cubic DyRh3B [Pm-3m] was studied in r²SCAN, where its Rh local moment (4f moments not included) equals 0.18 μB. GdPd [Cmcm] was studied in r²SCAN, where its volume per atom equals 23 Å³ per atom. As measured, it has a volume of 22.41 Å³/atom (diffraction). Within r²SCAN with spin–orbit coupling, tetragonal Sr2CaAsCl3 [P4/mmm] is found to have a valence-band spin splitting Δ_v of 0.00 meV, a linear-in-k valence-band spin-splitting parameter of 0.00 eV Å, a CB spin splitting of 0.00 meV and a spin-splitting parameter α of the conduction band of 0.00 eV Å. Within r²SCAN, hexagonal ScCo3Si2 [P6/mmm] is found to have an imaginary part of the dielectric constant due to interband transitions at 0.5 eV of 84, an imaginary part of the dielectric constant due to interband transitions at 0.75 eV of 35, an imaginary part of the dielectric constant due to interband transitions at 1 eV of 28, an imaginary part of the dielectric constant due to interband transitions at 1.25 eV of 21, an imaginary part of the dielectric constant due to interband transitions at 1.5 eV of 24 and an imaginary part of the dielectric constant due to interband transitions at 2 eV of 12. Within r²SCAN, Ru2NbSi [P4/mmm] is found to have an imaginary part of the dielectric constant due to interband transitions at 3 eV of 22 and an imaginary part of the dielectric constant due to interband transitions at 5 eV of 14. Within r²SCAN, trigonal ScHf3C2Se2 [P3m1] is found to have an elastic stiffness C11 of 304 GPa, an elastic stiffness C12 of 77.1 GPa, an elastic stiffness C13 of 83.6 GPa, an elastic stiffness C33 of 310 GPa, an elastic stiffness C44 of 122 GPa and an elastic stiffness C14 of 2.3 GPa. Within r²SCAN, 6H-perovskite Ba3SmRu2O9 is found to have an elastic stiffness C11 of 205 GPa, an elastic stiffness C12 of 81.2 GPa, an elastic stiffness C13 of 92.6 GPa, an elastic stiffness C33 of 200 GPa and an elastic stiffness C44 of 34.6 GPa. orthorhombic Pd2PtB [Imm2] was studied in r²SCAN, where its avg. Bader vol. (Pd) equals 14.9 Å^3, its avg. Bader vol. (Pt) equals 17.2 Å^3 and its avg. Bader vol. (B) equals 6.0 Å^3. Within r²SCAN, tetragonal Ti2VCu [P4/mmm] is found to have an avg. Bader vol. (Ti) of 12.1 Å^3, an avg. Bader vol. (V) of 17.8 Å^3 and an avg. Bader vol. (Cu) of 18.5 Å^3. tetragonal FePt4Au [P4/mmm] was studied in r²SCAN, where its number of 3d electrons per iron atom in filled states equals 6.5, its occupied Fe 3d band center relative to the Fermi level equals -3.58 eV, its number of 5d electrons per platinum atom in filled states equals 9.0, its occupied Pt 5d band center relative to the Fermi level equals -3.18 eV, its number of 5d electrons per gold atom in filled states equals 9.7 and its occupied Au 5d band center relative to the Fermi level equals -4.32 eV. Within r²SCAN, orthorhombic Hf4Fe3Ir [Pmmm] is found to have a plasma energy of 3.63 eV, an rms band velocity at the Fermi level of 4.35 ×10⁵ m/s, an interconnect figure of merit ρλ of 17.2 ×10⁻¹⁶ Ω m², a smallest intraband plasma frequency of 3.21 eV, a maximum plasma energy ħω_p of 4.29 eV and a ρλ along the most favorable axis of 12.3 ×10⁻¹⁶ Ω m². EuSO4 [Pnma] was studied in r²SCAN, where its ρ_calc equals 5.36 g/cm3. Measurements on it find a density of 5.409 g/cm³ (BaSO4 type, X-ray diffraction). tetragonal MnRhPtGa [I-4m2] was studied in r²SCAN, where its D(E_F) with spin-orbit interaction equals 0.16 per eV per atom. Within r²SCAN+rVV10, monoclinic Bi7Sb5 [Cm] is found to have an average Bader charge of Bi of 0.17 e and an average Bader charge of Sb of -0.23 e. orthorhombic TbNiSi2 [Cmcm] was studied in r²SCAN, where its ρλ figure of merit along the worst transport axis equals 20.9 ×10⁻¹⁶ Ω m². tetragonal LaPd2GeP [I4mm] was studied in HSE, where its calculated band gap equals 0.0 eV. RbBaNbS4 [P21/m] was studied in r²SCAN+rVV10, where its energy separation ΔE to the next valence band equals 0.00 eV. Within r²SCAN, CaLa5Au6 [Immm] is found to have a D(E_F) with spin-orbit interaction of 0.73 per eV per atom. Within r²SCAN, tetragonal ScTaIr6 [P4/mmm] is found to have an avg. Bader vol. (Sc) of 8.7 Å^3, an avg. Bader vol. (Ta) of 11.0 Å^3 and an avg. Bader vol. (Ir) of 16.6 Å^3. YAu2Al5 [Immm] was studied in r²SCAN, where its electronic density of states at the Fermi level N(E_F) equals 0.26 per eV per atom. Within HSE, trigonal Ba2FeTiO6 [P3m1] is found to have a calculated band gap of 0.0 eV. cubic TiV2Ir [F-43m] was studied in r²SCAN, where its PDOS(E_F) of titanium 3d orbitals per eV per atom of Ti equals 0.50, its PDOS(E_F) of vanadium 3d orbitals per eV per atom of V equals 0.63 and its PDOS(E_F) of iridium 5d orbitals per eV per atom of Ir equals 0.17. monoclinic NaBaBO3 [C2/m] was studied in r²SCAN, where its elastic stiffness C46 equals -6.0 GPa. monoclinic CsC4O2N2H3S [C2/m] was studied in r²SCAN, where its G-modulus equals 7.2 GPa, its Young's modulus E equals 18.7 GPa, its ν equals 0.29, its ρ_calc equals 2.50 g/cm3, its bulk modulus −V(∂P/∂V) equals 9.8 GPa and its universal elastic anisotropy index equals 8.1. Within r²SCAN, Pd3Cu6Au [P21/m] is found to have a ρλ figure of merit along the worst transport axis of 12.6 ×10⁻¹⁶ Ω m². Within r²SCAN, orthorhombic SrLa5Au6 [Cmmm] is found to have an unscreened Drude plasma frequency ħω_p of 4.33 eV, a lowest principal unscreened plasma frequency of 4.11 eV, a lowest plasmon energy ħω_pl of 10.69 eV, a quasi-static Q_LSPR (−ε_1/ε_2) at 633 nm of 0.46, a solar absorptance of an opaque sample of 38 % and a visible light transmission (VLT) through a 10 nm film of 41 %. trigonal RbPbSbBr6 [P312] was studied in r²SCAN+rVV10, where its E_f equals -1.1 eV atom⁻¹. Within r²SCAN, CaY3Al2 [Pmma] is found to have an average Bader charge of Ca of 1.18 e, an average Bader charge of Y of 1.21 e and an average Bader charge of Al of -2.40 e. orthorhombic Y2NiPt2 [Immm] was studied in r²SCAN, where its PDOS(E_F) of yttrium 4d orbitals per eV per atom of Y equals 0.85, its PDOS(E_F) of nickel 3d orbitals per eV per atom of Ni equals 0.97 and its PDOS(E_F) of platinum 5d orbitals per eV per atom of Pt equals 0.26. rhombohedral Na4Pa3NbN8 [R-3m] was studied in r²SCAN, where its in-plane (ab) electron effective mass equals 3.9 mₑ and its electron effective mass along c equals 5.6 mₑ. Within r²SCAN+rVV10, monoclinic UHf3Se8 [C2/m] is found to have a D(E_F) with spin-orbit interaction of 0.30 per eV per atom. Within r²SCAN, monoclinic Pd2Pt4Cu [C2/m] is found to have an elastic stiffness C11 of 314 GPa, an elastic stiffness C12 of 210 GPa, an elastic stiffness C13 of 170 GPa, an elastic stiffness C22 of 289 GPa, an elastic stiffness C23 of 195 GPa and an elastic stiffness C33 of 321 GPa.